Calculations on half-Heusler TiPtGe (space group F-43m, cubic) (+0.75% uniaxial strain parallel to [110]) with r²SCAN yield a lowest Γ-point phonon frequency excluding acoustic modes (imaginary reported as negative) of 194.1 cm-1, an average ε∞ of 17.50 and a n∞ (orientational average) of 4.184.

With r²SCAN, we obtain for C1 N1 Zr2 (space group I41/amd, tetragonal) a density of states within about 0.2 eV of the Fermi energy of 0.227 states/eV per atom.

With GGA-PBEsol, we obtain for ordered In0.4Ga0.6N (space group R3m, rhombohedral) a calculated energy band gap of 0.18 eV. When In0.4Ga0.6N (alloy, P63mc) is measured, the band gap is 2.05 eV (film, optical transmission).

Calculations on V2C (space group P-31m) with HSE yield an elastic stiffness coefficient c33 of 503.2 GPa, an elastic stiffness coefficient c44 of 141.3 GPa, a Poisson's ratio (Voigt–Reuss–Hill average) of 0.296, a longitudinal sound velocity vl (polycrystalline) of 8.799 km s⁻¹, a transverse acoustic velocity vT in polycrystalline form of 4.736 km s⁻¹ and a θD from the mean sound velocity of 717.6 K. As measured, V2C (phase not stated) has a Debye temperature of 490 K (calorimetric, low-temperature specific heat).